First-principles data

Task: estimate the LDA result for 4H-SnS2 (under biaxial strain of +2% in the (0001) plane).
Answer: average volume per atom 22.3 Å3/atom

Task: estimate the MGGAC result for CuAu3 (P4/mmm).
Answer: density of electronic states g(E) within roughly 0.2 eV on either side of the Fermi level 0.267 states/eV per atom and mean Fermi speed 12.06 10⁵ m/s

Task: estimate the HSE06 result for Hf2N2O (I4/mmm).
Answer: theoretical band gap E_g 2.54 eV

Q: What does MS-PBEl give for NdHI2 (P63/mmc) ([11-20]–[0001] shear strain: +0.75%) (remark: doubtful: the cells may be in different spin or electronic states, so their differences needn't come from the stated change)?
A: The largest single-site spin moment (m_max) is 2.675 Bohr magnetons.

Q: What does PBEsol give for Bi2In6SbTe2Se (Cm)?
A: The theoretical band gap E_g is 0.00 eV.

Task: estimate the PBEsol result for Mg3BN3 (P4/mmm) (+1.5% biaxial strain in the (001) plane).
Answer: E_strain 3.891 meV/atom and mean in-plane stress (negative in compression) 3.854 GPa

Task: estimate the PET-OMat-S (machine-learned potential) result for ZnCuTiMg (F-43m) (at 5 GPa).
Answer: softest optical mode frequency at q = 0 (negative if unstable) 136.4 1/cm

Task: estimate the HISS result for CrZnF6 (R-3) (-1.2% [0001] uniaxial strain).
Answer: softest optical mode frequency at q = 0 (negative if unstable) 86.45 1/cm

Q: What does SevenNet-0+D3(BJ) (machine-learned potential) give for In2O3 (C2/m)?
A: The average volume per atom is 12.5 Å3/atom.
As measured, In2O3 (R-3c) has a volume of 12.61 Å³/atom (diffraction).

Task: estimate the SCAN+rVV10 result for CsHF2 (R-3m) (remark: doubtful).
Answer: hole eff. mass (directional harmonic avg.) 3.521 m₀

Task: estimate the r²SCAN result for ScCdSe2 (R-3m).
Answer: formation energy -1.23 eV per atom

Q: What does WC give for AlAuSe2 (C2/c) (remark: doubtful: it includes the strain energy of another functional's geometry)?
A: The formation energy is -0.48 eV per atom.

Task: estimate the r²SCAN result for CaIn2O4 (Cmcm).
Answer: ρ 6.261 g/cm^3, average nearest-neighbor distance 2.168 angstrom, lattice parameter a 3.202 angstrom, cell parameter along the b axis 10.57 angstrom, unit-cell edge length c 10.46 angstrom and mean In-site bond distance (CN = 6) 2.203 angstrom

Task: estimate the PET-MAD-S 1.6 (machine-learned potential) result for Be2HgSnTe4 (P3m1) (remark: without LO-TO splitting).
Answer: ω_max(Γ) 434 1/cm

Task: estimate the SG4 result for CuMo3 (Immm) (lattice fixed to that of Mo3Ag).
Answer: density of electronic states g(E) within roughly 0.2 eV on either side of the Fermi level 0.830 states/eV per atom and mean Fermi speed 3.869 10⁵ m/s

Task: estimate the HISS result for Cu2SiS3 (Cmc21) (under biaxial strain of +1.5% in the (010) plane).
Answer: theoretical band gap E_g 2.80 eV
In the lab, unstrained Cu2SiS3 (Cc) shows a band gap of 2.56 eV (powder).

Task: estimate the PBEsol result for ScSi (Pnma).
Answer: density of electronic states g(E) within roughly 0.2 eV on either side of the Fermi level 0.498 states/eV per atom

Task: estimate the PET-OMat-S (machine-learned potential) result for PtNb (P2/m).
Answer: softest optical mode frequency at q = 0 (negative if unstable) 86.53 1/cm

Task: estimate the HSE06 result for MgNi2Al (P4/mmm) (+2.25% uniaxial strain along [110], other dimensions held).
Answer: density of electronic states g(E) within roughly 0.2 eV on either side of the Fermi level 0.259 states/eV per atom, mean Fermi speed 10.21 10⁵ m/s, E_strain 4.367 meV/atom and uniaxial stress (+ tensile, − compressive) 5.146 GPa

Q: What does MACE-MPA-0 (machine-learned potential) give for Ir5V (Cmmm)?
A: The average volume per atom is 14.3 Å3/atom.

Task: estimate the PBEsol result for AlGa3Zn2O8 (R-3m).
Answer: formation energy -2.06 eV per atom

Task: estimate the PBEsol result for Cd7MgSSe7 (P3m1) (under biaxial strain of -0.5% in the (0001) plane).
Answer: softest optical mode frequency at q = 0 (negative if unstable) 16.98 1/cm

Task: estimate the PBEsol result for TaAg2AsO6 (P-1) (lattice fixed to that of Ag2VAsO6).
Answer: low-frequency dielectric constant 15.7

Q: What does r²SCAN give for LaPbS2F (P4/nmm)?
A: The hole eff. mass (directional harmonic avg.) is 0.955 m₀.

Q: What does r²SCAN give for In5Al2As5Bi2 (R3m)?
A: The formation energy is -0.29 eV per atom.

Q: What does r²SCAN+rVV10 give for Ga2In2P2SbAs (P2)?
A: The theoretical lowest direct band-gap energy E_dir is 0.302 eV.

Q: What does MACE-MPA-0 (machine-learned potential) give for SnMn3Nb2 (R-3m)?
A: The formation energy is -0.06 eV per atom.

Task: estimate the r²SCAN result for Ag2Pd3Zn (P4/mmm).
Answer: average volume per atom 15.3 Å3/atom

Task: estimate the r²SCAN+rVV10 result for galena (PbS) (Fm-3m).
Answer: maximum phonon frequency at Γ (simulation cell) 240.2 1/cm

Task: estimate the HSE06+D3(BJ) result for ZrHfSe2Te2 (P2/m).
Answer: softest optical mode frequency at q = 0 (negative if unstable) -108.1 1/cm

Task: estimate the GFN1-xTB (tight binding) result for 6H-SiC (+3% biaxial (11-20) strain at constant perpendicular cell length).
Answer: theoretical band gap E_g 2.15 eV
In the lab, unstrained SiC (6H, P63mc) shows a band gap of 3.02 eV (298 K).

Task: estimate the LDA result for In6Ni2CuPd3 (R-3) (remark: doubtful: it includes the strain energy of another functional's geometry).
Answer: formation energy -0.23 eV per atom